Computed values

With r2SCAN+rVV10, we obtain for trigonal Zr2SSeTe2 in #156 a lattice constant a of 3.862 Å, a lattice constant c of 12.85 Å, a density of 5.489 g/cm³, a mean distance to the nearest neighbour of 2.720 Å, a shortest distance from Te to its first shell of neighbours of 2.908 Å and a longest distance from Te to its first shell of neighbours of 2.920 Å.
When H2SO4 (C2/c) is measured, a = 8.181, b = 4.696, c = 8.563 Å (113 K, diffraction, on the paper's own axes). With r2SCAN+D3(BJ), we obtain for monoclinic sulfuric acid in #15 (pressure: 6 GPa) a lattice constant a of 7.944 Å, a lattice constant b of 4.132 Å, a density of 2.697 g/cm³, a mean distance to the nearest neighbour of 1.186 Å, a shortest distance from O to its first shell of neighbours of 1.005 Å and a longest distance from O to its first shell of neighbours of 1.427 Å.
With DFT-r2SCAN, we obtain for orthorhombic AgSn2Te3 in #71 (+1% uniaxial strain parallel to [010]) a lattice constant a of 4.356 Å, a lattice constant b of 6.218 Å, a lattice constant c of 13.01 Å, a density of 6.863 g/cm³, a mean distance to the nearest neighbour of 3.059 Å and a shortest distance from Ag to its first shell of neighbours of 3.017 Å.
Calculations on monoclinic YScN2 in #12 with DFT-r2SCAN yield a lattice constant a of 17.29 Å, a lattice constant b of 3.331 Å, a lattice constant c of 5.784 Å, a density of 5.136 g/cm³, a mean distance to the nearest neighbour of 2.309 Å and a β of the conventional cell of 109.5 °.